Simulation summary

Ti3Sn (space group #223)
functional: LDA
mean atomic volume: 16.8 Å³ per atom

YCrF6 (space group #225)
functional: PET-OMat-S (machine-learned potential)
mean atomic volume: 17.5 Å³ per atom

Cu2HgZrSe2Te2 (space group Fmm2), -1% biaxial strain in the (100) plane
functional: r2SCAN
mean atomic volume: 27.0 Å³ per atom

PdCu3 (space group I4/mmm)
functional: r2SCAN+rVV10
mean atomic volume: 12.3 Å³ per atom
observed: PdCu3 (P4/mmm): volume = 12.50 Å³/atom (diffraction)

CsRbHfCl6 (space group #216)
functional: r2SCAN+D3(BJ)-ATM
mean atomic volume: 29.8 Å³ per atom

MgGeSb2 (space group I-42d), at 1.5 GPa
functional: Hartree-Fock+SOC
mean atomic volume: 31.6 Å³ per atom

Pt7Ag (space group #225)
functional: N12
mean atomic volume: 15.3 Å³ per atom

Ca2ZrFeO6 (space group #225)
functional: r2SCAN
mean atomic volume: 12.2 Å³ per atom

Hg4Se3S (space group #38), -1.5% [010] uniaxial strain
functional: PBEsol
mean atomic volume: 29.3 Å³ per atom

In3As2Sb (space group Cmc21)
functional: r2SCAN
mean atomic volume: 30.7 Å³ per atom

Ta2Ru3Al (space group #65)
functional: HSE06
mean atomic volume: 14.8 Å³ per atom

BaSrCu2P2 (space group #164)
functional: HSE06
mean atomic volume: 22.2 Å³ per atom

Mg3VRh4 (space group #123)
functional: r2SCAN
mean atomic volume: 14.3 Å³ per atom

Ra2ZnF6 (space group #164)
functional: r2SCAN+D3(BJ)-ATM
mean atomic volume: 15.4 Å³ per atom

LaSeO3F (space group #11)
functional: r2SCAN+D4
mean atomic volume: 19.1 Å³ per atom

Ti2Al (space group #194)
functional: PET-OMat-S (machine-learned potential)
mean atomic volume: 16.5 Å³ per atom